{"compound": "Sr2TeBr2", "space_group": "R-3m", "system": "+2.25% uniaxial strain along [0001], other dimensions held", "method": "rVV10", "remark": "without LO-TO splitting", "highest optical phonon frequency at Γ [cm^-1]": 155}
{"compound": "BaCuTe2", "space_group": "I-4m2", "method": "DFT (PBEsol)", "remark": "without LO-TO splitting", "highest optical phonon frequency at Γ [cm^-1]": 180}
{"compound": "Ba2Bi2O2Te3", "space_group": "C2/m", "system": "on the lattice of Ba2Bi2O2Se3", "method": "r2SCAN meta-GGA", "remark": "without LO-TO splitting", "highest optical phonon frequency at Γ [cm^-1]": 511}
{"compound": "GeSi3", "space_group": "I-42d", "system": "+3% uniaxial strain along [100], other dimensions held", "method": "MACE-MPA-0 (machine-learned potential)", "remark": "without LO-TO splitting", "highest optical phonon frequency at Γ [cm^-1]": 381, "lab value": "Si0.75Ge0.25 (diamond-type random alloy, Fd-3m): highest zone-centre phonon 502 cm⁻¹ (film, 300 K, Raman scattering)"}
{"compound": "VMoIrRh", "space_group": "Pmmm", "method": "DFT (PBEsol)", "remark": "without LO-TO splitting", "highest optical phonon frequency at Γ [cm^-1]": 242}
{"compound": "Al4NP2As", "space_group": "Pmm2", "system": "+1% uniaxial strain along [001]", "method": "r2SCAN meta-GGA", "remark": "without LO-TO splitting", "highest optical phonon frequency at Γ [cm^-1]": 542}
{"compound": "BaSiP2O8", "space_group": "C2/m", "method": "DFT (PBEsol)", "remark": "without LO-TO splitting", "highest optical phonon frequency at Γ [cm^-1]": 1187}
{"compound": "ZnTiO3", "space_group": "Cmc21", "method": "rigid-ion Morse (force field)", "remark": "doubtful: it relaxed to a cell whose proportions differ from the given one's by over 8%; without LO-TO splitting", "highest optical phonon frequency at Γ [cm^-1]": 844}
{"compound": "Ti3Co", "space_group": "Immm", "system": "+1.5% shear strain between [100] and [001]", "method": "HSE06 hybrid DFT", "remark": "without LO-TO splitting", "highest optical phonon frequency at Γ [cm^-1]": 306}
{"compound": "SrTlB2O6", "space_group": "R-3", "method": "MACE-MPA-0 (machine-learned potential)", "remark": "without LO-TO splitting", "highest optical phonon frequency at Γ [cm^-1]": 1044}
{"compound": "HfPbSe3Te", "space_group": "P3m1", "system": "+2.4% biaxial strain in the (0001) plane", "method": "r²SCAN+D3(BJ)", "remark": "without LO-TO splitting", "highest optical phonon frequency at Γ [cm^-1]": 194}
{"compound": "Zn5Se4Te", "space_group": "I-4m2", "system": "-2% biaxial strain in the (100) plane", "method": "r2SCAN meta-GGA", "remark": "without LO-TO splitting", "highest optical phonon frequency at Γ [cm^-1]": 239}
{"compound": "MgGa2S4", "space_group": "P-42m", "method": "PET-OMat-S (machine-learned potential)", "remark": "without LO-TO splitting", "highest optical phonon frequency at Γ [cm^-1]": 340}
{"compound": "Cu2Ag5", "space_group": "C2/m", "system": "on the lattice of Pt2Ag5", "method": "PET-OMat-S (machine-learned potential)", "remark": "without LO-TO splitting", "highest optical phonon frequency at Γ [cm^-1]": 148}
{"compound": "CdBe2S2Se", "space_group": "Imm2", "method": "r²SCAN+D4", "remark": "without LO-TO splitting", "highest optical phonon frequency at Γ [cm^-1]": 566}
{"compound": "Pd3TeSe5", "space_group": "P3m1", "method": "r²SCAN+D3(BJ)", "remark": "without LO-TO splitting", "highest optical phonon frequency at Γ [cm^-1]": 225}
{"compound": "hexagonal close-packed Ti", "system": "-0.5% uniaxial strain along [11-20]", "method": "MEAM (force field)", "remark": "without LO-TO splitting", "highest optical phonon frequency at Γ [cm^-1]": 257}
{"compound": "Y4Sb2S3", "space_group": "P-3m1", "method": "HSE06+D3(BJ)", "remark": "without LO-TO splitting", "highest optical phonon frequency at Γ [cm^-1]": 277}
{"compound": "BaSrZn2Sn2", "space_group": "P-3m1", "method": "HSE12", "remark": "without LO-TO splitting", "highest optical phonon frequency at Γ [cm^-1]": 184}
{"compound": "HgGa4As4S", "space_group": "R3m", "method": "PET-OMAD-S (machine-learned potential)", "remark": "without LO-TO splitting", "highest optical phonon frequency at Γ [cm^-1]": 344}
{"compound": "Cs2CaMgAs2", "space_group": "P-4m2", "method": "r2SCAN meta-GGA", "remark": "without LO-TO splitting", "highest optical phonon frequency at Γ [cm^-1]": 245}
{"compound": "SrFeCoSi2", "space_group": "I-4m2", "system": "+1.5% biaxial strain in the (001) plane", "method": "DFT (PBEsol)", "remark": "without LO-TO splitting", "highest optical phonon frequency at Γ [cm^-1]": 405}
{"compound": "H4PbNCl3", "space_group": "R3", "system": "+1.12% shear strain between [1-100] and [0001]", "method": "DFT (PBEsol)", "remark": "without LO-TO splitting", "highest optical phonon frequency at Γ [cm^-1]": 3288}
{"compound": "SrPbCu2P2", "space_group": "P-3m1", "method": "DFT (PBEsol)", "remark": "without LO-TO splitting", "highest optical phonon frequency at Γ [cm^-1]": 289}
{"compound": "LiTe2S", "space_group": "Cm", "method": "PET-MAD-S 1.6 (machine-learned potential)", "remark": "without LO-TO splitting", "highest optical phonon frequency at Γ [cm^-1]": 383}
{"compound": "Ba2LuPO6", "space_group": "Fm-3m", "method": "DFT (PBEsol)", "remark": "without LO-TO splitting", "highest optical phonon frequency at Γ [cm^-1]": 751}
{"compound": "LiSrZnF6", "space_group": "P312", "system": "+1.5% biaxial strain in the (0001) plane", "method": "r2SCAN meta-GGA", "remark": "without LO-TO splitting", "highest optical phonon frequency at Γ [cm^-1]": 461}
{"compound": "NaBiTe2", "space_group": "R3m", "method": "PET-MAD-S 1.6 (machine-learned potential)", "remark": "without LO-TO splitting", "highest optical phonon frequency at Γ [cm^-1]": 140}
{"compound": "Zn5NiO6", "space_group": "C2/m", "method": "PET-OMat-S (machine-learned potential)", "remark": "without LO-TO splitting", "highest optical phonon frequency at Γ [cm^-1]": 487}
{"compound": "In4N3As", "space_group": "P3m1", "method": "SOGGA", "remark": "doubtful: the k-mesh, or the interpolation on it, may be too coarse; without LO-TO splitting", "highest optical phonon frequency at Γ [cm^-1]": 532}
{"compound": "Au2ZnGeTe4", "space_group": "I-42m", "method": "MACE-MPA-0 (machine-learned potential)", "remark": "without LO-TO splitting", "highest optical phonon frequency at Γ [cm^-1]": 170}
{"compound": "BaPtZnIn", "space_group": "R3m", "method": "DFT (PBEsol)", "remark": "without LO-TO splitting", "highest optical phonon frequency at Γ [cm^-1]": 188}